Calculated properties

At the revPBE level, rock-salt InN in Fm-3m shows an atomic volume of 13.2 Å³ per atom. In the lab, InN (P63mc) shows a volume of 15.39 Å³/atom (diffraction).

According to DFT (LDA), ordered Hg0.5Zn0.5S in P3m1 (at p = 8 GPa) has a relative change in volume ΔV/V0 of -8.724 %.